How well do first-principles methods describe RbCd(SCN)3 (P21/c)?

Volume
- calculated, r²SCAN: 22.1 Å³/atom
- calculated, HSE06: 23.26 Å³/atom
- expt.: 21.67 Å³/atom (diffraction)